Calculated properties

In2 Se1 Te1 [P3m1], ultrathin sheet, 1L by LDA (remark: doubtful: it includes the strain energy of another functional's geometry) → formation energy -0.32 eV/atom
Mo2 S6 W1 [Cm], ultrathin sheet, 1L by PBE+D3(BJ) → formation energy -0.89 eV/atom
Hf1 O5 W1 [Pmma] by GGA-PBEsol → formation energy -2.65 eV/atom
Al1 O3 Y1 [R-3c] by SCAN → formation energy -3.73 eV/atom [lab value: Al1 O3 Y1 (perovskite, Pnma): formation enthalpy -1813.4 kJ/mol, or -3.7589 eV/atom (298 K)]
Ge1 O8 Si1 Sn2 [C2] by PBE+D3(BJ) → formation energy -1.72 eV/atom
CuPt-type InGaP2 by PET-OMAD-S+D3(BJ) (machine-learned potential) → formation energy -0.23 eV/atom
Al7 As4 Ga1 Sb4 [Cm] by GGA-PBEsol → formation energy -0.23 eV/atom
As1 Cl1 Fe2 [P4mm] by rev-vdW-DF2 → formation energy -0.11 eV/atom
Nb1 S4 Ta1 [Cm], ultrathin sheet, 1L by PBE+D3(BJ) → formation energy -1.06 eV/atom
CrSi2-type TaGe2 by r²SCAN (remark: doubtful: it includes the strain energy of another functional's geometry) → formation energy -0.19 eV/atom
In1 O3 Sc1 [C2/m] by TPSS (remark: doubtful: it includes the strain energy of another functional's geometry) → formation energy -2.55 eV/atom
Cr1 Mo1 N2 [P6_3/mmc] by PET-OMat-S (machine-learned potential) → formation energy -0.50 eV/atom
B2 Fe4 Mn1 Si1 [I4/mcm] by GGA-PBEsol → formation energy -0.41 eV/atom
SnPt2S2Te4, sheet by r²SCAN → formation energy -0.36 eV/atom
Cd2 O4 Pb1 [Fd-3m] by MACE-MPA-0 (machine-learned potential) → formation energy -1.10 eV/atom
Ge2 Nb4 Si1 Sn3 [Imm2] by SCAN (remark: doubtful: it includes the strain energy of another functional's geometry) → formation energy 0.05 eV/atom
Ba2 Fe1 O6 Ta1 [P4/mmm] by GGA-PBEsol → formation energy -2.65 eV/atom
Co3Pd [Imm2] by LDA (remark: doubtful: it includes the strain energy of another functional's geometry) → formation energy 0.11 eV/atom
As4 Ga5 Sb1 [Cm] by GGA-PBEsol → formation energy -0.26 eV/atom
SrCaTi2O6 [I-42m] by GGA-PBEsol → formation energy -3.27 eV/atom
Cd1 Cl6 Hf1 [R3] by PBE+D3(BJ) → formation energy -1.68 eV/atom
tetragonal CsO2 [I4/mmm] by PBE+D3 → formation energy -0.87 eV/atom [lab value: formation enthalpy -286.2 kJ/mol (single crystal, 298 K)]
MgCd2S3 [Pmn21] by WC (remark: doubtful: it includes the strain energy of another functional's geometry) → formation energy -0.91 eV/atom
Al1 Mn2 Ta1 [Fm-3m] by MACE-MPA-0 (machine-learned potential) → formation energy -0.34 eV/atom
gamma-AlH3 by GGA-PBEsol → formation energy -0.01 eV/atom [lab value: formation enthalpy -7.1 kJ/mol (powder, DSC)]
Hf1 Si4 Ta1 [P2_1/m] by r²SCAN (remark: doubtful: it includes the strain energy of another functional's geometry) → formation energy -0.39 eV/atom
Au1 Ge1 K3 Si3 [Pmn2_1] by r²SCAN → formation energy -0.23 eV/atom
WOSe [P-6m2] by r²SCAN (remark: doubtful: it includes the strain energy of another functional's geometry) → formation energy -1.07 eV/atom
La2 Zn1 [I4/mcm] by GGA-PBEsol → formation energy -0.16 eV/atom
Ag1 Cu1 Ni4 Te8 [F-43m] by GGA-PBE (remark: doubtful: it includes the strain energy of another functional's geometry) → formation energy -0.16 eV/atom
α-quartz SiO2 by WC (remark: doubtful: it includes the strain energy of another functional's geometry) → formation energy -2.84 eV/atom [lab value: formation enthalpy -910.9 kJ/mol, or -3.147 eV/atom (298 K, Kubaschewski thermochemical tables)]
Ge2 O8 Si1 Sn1 [P2] by GGA-PBEsol → formation energy -1.95 eV/atom